Simulation summary

MoAs2 [C2/m], at 20 GPa
functional: DFT-r2SCAN
volume: 15 Å³ per atom
measured: MoAs2 (C2) at ambient pressure: volume = 16.77 Å³/atom (diffraction)

La₂ZrTaGe₂ [Immm, no. 71]
functional: DFT-PBEsol
volume: 23 Å³ per atom

InGaSSe [Cm, no. 8], -1.5% biaxial strain in the (001) plane
functional: r²SCAN+D3(BJ)
lattice constant a: 10.79 Å
lattice constant b: 3.755 Å
lattice constant c: 5.020 Å
density: 5.127 g/cm³
mean distance to the nearest neighbour: 2.445 Å
shortest distance from Ga to its first shell of neighbours: 2.359 Å

Hf₂CrIn [Cmmm, no. 65]
functional: HSEsol
density of states within about 0.4 eV of the Fermi level: 0.404 states/eV per atom

AlB₂N₃ [P6₃mc, no. 186], at 12 GPa
functional: HSE06+BSE
binding energy of the lowest direct exciton: 0.401 eV
energy of the lowest bright exciton: 6.258 eV
refractive index at 589 nm with excitons: 2.172

Ti2Mo2S5Te3 [P3m1], +2.25% uniaxial strain along [1-100], other dimensions held
functional: HSE06+D3(BJ)
density of states within about 0.4 eV of the Fermi level: 0.192 states/eV per atom
energy relative to the unstrained cell: 4.406 meV/atom
uniaxial stress, positive in tension: 3.481 GPa

V₃Zn [Pm-3n, no. 223], on the lattice of V3Au
functional: DFT-r2SCAN
net magnetic moment: 0.6 μB per atom

Cs₂KNaOI₂ [Immm, no. 71]
functional: r²SCAN+D3(BJ)
formation energy: -1.6 eV per atom

Li2YScSe2S2 [P2/m]
functional: DFT-PBEsol
longitudinal speed of sound in a polycrystal: 4.938 km/s
transverse speed of sound in a polycrystal: 2.912 km/s
elastic Debye temperature: 355.2 K

TaZr₃C₂N₂ [P-6m2, no. 187]
functional: DFT-r2SCAN
density of states within about 0.2 eV of the Fermi level: 0.349 states/eV per atom

CaPdGa₆ [P4/mmm, no. 123]
functional: DFT-HSE06
calculated band gap: 0.0 eV

SrMgAl₂ [R3m, no. 160]
functional: DFT-PBEsol
remark: doubtful
Drude plasma energy (along c): 4.224 eV

ScAgTe₂ [P3m1, no. 156]
functional: DFT-HSE06
calculated smallest direct gap: 1.861 eV

AuGeAs₂ [C2/m, no. 12], +3% biaxial strain in the (100) plane, other dimensions held
functional: r²SCAN+SOC
density of states within about 0.2 eV of the Fermi level: 0.298 states/eV per atom
mean Fermi velocity: 9.009 10⁵ m/s
energy relative to the unstrained cell: 17.13 meV/atom
mean in-plane stress, positive in tension: 4.192 GPa

Y₆Al₂C [Fm-3m, no. 225], on the lattice of Y6Al2O
functional: DFT-r2SCAN
mean distance to the nearest neighbour: 2.589 Å
mean distance from the C site to its 6 nearest neighbours: 2.363 Å

Mg₆Zn₂N [Fm-3m, no. 225]
functional: DFT-HSE06
volume: 18 Å³ per atom